DFT results

We ran PET-OMAD-S (machine-learned potential) on trilithium arsenide in No. 221 and found that its volume is 14.7 Å³ per atom. In experiments on Li3As (P63/mmc), the volume is 16.27 Å³/atom (diffraction). When CsTlF₃ in No. 225 (-0.8% biaxial strain in the (110) plane) is calculated with PBE, the energy relative to the unstrained cell is 0.310 meV/atom and the mean in-plane stress, positive in tension is -0.340 GPa. We ran PBEsol on ordered Hf₀.₂₅Zr₀.₇₅O₂ in No. 71 (remark: doubtful) and found that its mean electron mass is 0.82 electron masses. When CdHgO2 in P4/mmm (+3% biaxial strain in the (001) plane, other dimensions held) is calculated with PBE, the density of states within about 0.2 eV of the Fermi level is 0.165 states/eV per atom, the mean Fermi velocity is 3.436 10⁵ m/s and the mean in-plane stress, positive in tension is 6.044 GPa. When sodium monoxide in No. 62 (+1% uniaxial strain along [100]) is calculated with r2SCAN, the volume is 13.0 Å³ per atom. In experiments on unstrained Na2O (Fm-3m), the volume is 14.25 Å³/atom (diffraction). When ZnBiF6 in R-3 (+2.4% uniaxial strain along [0001], other dimensions held) is calculated with PET-MAD-S 1.6 (machine-learned potential) (remark: doubtful: it relaxed to a cell whose proportions differ from the given one's by over 8%), the energy relative to the unstrained cell is 1.901 meV/atom and the uniaxial stress, positive in tension is 1.709 GPa. We ran PBE on La₂YAl₃O₉ in No. 65 (+1.6% biaxial strain in the (001) plane) and found that its energy relative to the unstrained cell is 6.024 meV/atom and its mean in-plane stress, positive in tension is 5.492 GPa. We ran CHGNet 0.3.0 (machine-learned potential) on MnVAsP in P3m1 and found that its volume is 13.8 Å³ per atom. When YScInN₃ in No. 44 is calculated with revPBE (remark: doubtful), the hole mass (harmonic mean over directions) is 0.628 m_e. When In2NP in R3m is calculated with r2SCAN, the energy of formation is -0.05 eV per atom. We ran PBEsol on ordered Hf₀.₂₅Ti₀.₇₅N in No. 166 (+1% uniaxial strain along [0001]) and found that its calculated band gap is 0.00 eV. When Mn6AlIn in Pm-3 is calculated with SevenNet-l3i5 (machine-learned potential), the lowest optical phonon at the zone centre (negative if imaginary) is 104.9 cm⁻¹. We ran HSE06@PBE on InPS₂Te₂ in No. 5 (-2% biaxial strain in the (001) plane) and found that its calculated smallest direct gap is 1.030 eV. When ScTaCl8 in P2 is calculated with LDA, the mean electron mass is 2.38 electron masses. We ran PBE on HgCdSSe in No. 160 (on the lattice of PbCdSSe) and found that its calculated band gap is 0.00 eV. We ran PET-OMat-S (machine-learned potential) on NiCuAl in No. 107 and found that its energy of formation is -0.35 eV per atom. We ran PBEsol on DyCeFe₂Si₂ in No. 99 (-1% biaxial strain in the (001) plane) and found that its volume is 16.9 Å³ per atom. When ZrSSe in P3m1 is calculated with LDA, the energy of formation is -1.54 eV per atom. We ran MACE-MPA-0 (machine-learned potential) on SrAl2B2Se7 in R32 (remark: without LO-TO splitting) and found that its top optical phonon is 690 cm⁻¹. When ordered Ga₀.₈Al₀.₂As in No. 44 (-2.25% uniaxial strain along [100]) is calculated with PBEsol, the volume is 22.7 Å³ per atom. When TaMo in R-3m (+1.5% biaxial strain in the (0001) plane) is calculated with r2SCAN, the lattice constant a is 9.302 Å, the lattice constant c is 5.436 Å, the density is 13.54 g/cm³, the mean distance to the nearest neighbour is 2.718 Å, the shortest distance from Ta to its first shell of neighbours is 2.718 Å and the longest distance from Ta to its first shell of neighbours is 2.834 Å. We ran SevenNet-l3i5 (machine-learned potential) on CdIn₂GeO₆ in No. 146 and found that its lowest optical phonon at the zone centre (negative if imaginary) is 89.69 cm⁻¹. When YBi₂O₄Cl in No. 123 (+0.75% uniaxial strain along [001]) is calculated with HSE06@PBE, the calculated band gap is 2.46 eV. In the lab, unstrained YBi2O4Cl (P4/mmm) shows a band gap of 2.5 eV (powder, diffuse reflectance). We ran LDA on magnesium germanium nitride in No. 156 (remark: doubtful; without LO-TO splitting) and found that its top optical phonon is 836 cm⁻¹. When WRe3S3Se5 in Pm is calculated with PBE+D3(BJ), the volume is 18.8 Å³ per atom. We ran PBEsol on BaZrO₂Se in No. 123 and found that its lowest optical phonon at the zone centre (negative if imaginary) is -123.1 cm⁻¹. When ordered Si₀.₅Sn₀.₅ in No. 186 (+1% uniaxial strain along [1-100]) is calculated with PBEsol, the mean transverse strain is -0.217 %. When a free-standing 2D crystal of WNbTe₄ (+2% biaxial strain in its plane) is calculated with r2SCAN, the work function is 5.04 eV. When CuAgAl₂Se₄ in No. 82 (+2% biaxial strain in the (001) plane, other dimensions held) is calculated with r2SCAN, the calculated smallest direct gap is 1.284 eV. We ran LDA on TiVS₃Se in No. 156 and found that its calculated band gap is 0.00 eV. We ran PBE+D3(BJ) on ordered MoSe₁.₅Te₀.₅ in No. 156 (-1.2% biaxial strain in the (0001) plane) and found that its lattice constant a is 3.291 Å, its lattice constant c is 26.05 Å, its density is 7.560 g/cm³, its mean distance to the nearest neighbour is 2.555 Å, its shortest distance from Te to its first shell of neighbours is 2.699 Å and its longest distance from Te to its first shell of neighbours is 2.699 Å. When tiemannite (mercury(II) selenide) (+0.75% biaxial strain in the (001) plane) is calculated with PBEsol, the volume is 29.1 Å³ per atom. Experimentally, unstrained HgSe (F-43m) has a volume of 28.07 Å³/atom (diffraction).